Computed values

HSE06+D3 predicts that ordered Hg0.75Cd0.25S in I-42m, no. 121 has a formation enthalpy of -0.37 eV/atom. r²SCAN predicts that HfNbC (hafnium niobium carbide) in Imma, no. 74 has a cell volume per atom of 15.2 A^3/atom. r²SCAN gives cubic boron antimonide a G-modulus of 92 GPa and a Young's modulus of 213 GPa. In experiments on Zn2SnO4 (Fd-3m), the bulk modulus is 150 GPa (inverse cubic spinel, 300 K, high-pressure synchrotron powder XRD). r²SCAN predicts that spinel zinc orthostannate in Fd-3m, no. 227 has a bulk modulus B of 174 GPa. BEEF-vdW against the same mixture relaxed again predicts that intermetallic PtPb2 in I4/mcm, no. 140 (compare: mixture) (remark: relaxed again to a volume 9% larger than its try's) has a reaction energy for formation from competing phases with the BEEF-vdW functional of 16 meV per atom. r²SCAN predicts that intermetallic LaRh3Zn2 in P6/mmm, no. 191 has a G-modulus of 61 GPa and a Young's modulus of 161 GPa. HSE06 gives Ba7CaBi16O48 (barium calcium bismuth oxide) in P-31m, no. 162 a bandgap calculated with spin–orbit coupling (SOC) of 2.80 eV. PBEsol predicts that Hf2GaC in P63/mmc has a density of 11.44 g/cm3, a decomposition energy ΔEd (compound minus competing phases) of 6 meV per atom and a N(EF) of 0.27 per eV per atom. the study of doping limits (r²SCAN+rVV10, against HSE06's band edges) gives HgZn2Te2Se in Cmc21, no. 36 an n-type doping limit below the conduction band minimum of 0.14 eV, a p-type Fermi-level pinning energy above the valence-band maximum of -0.40 eV and a larger of the doping-limit offsets EC − E_lim(n) and E_lim(p) − EV of 0.14 eV. r²SCAN gives a (01-12) slab of intermetallic Sr2Mg2Al15 in R-3m, no. 166 an E_vac − EF of 3.73 eV. a search for surface states (r²SCAN) predicts that rhombohedral aluminum carbide in R-3m, no. 166 has a surface band gap (semilocal DFT) of 1.61 eV. r²SCAN gives V_K^{0} in K3Au3Sb2 (potassium gold antimonide) in R-3m, no. 166 a net magnetic moment of the vacancy supercell relative to the pristine supercell of 0.00 μ_B.